Computed values

According to PBE, caesium hafnium iodide (Fm-3m) has a volume of 48.1 Å³/atom. When it is measured, the volume is 43.46 Å³/atom (diffraction).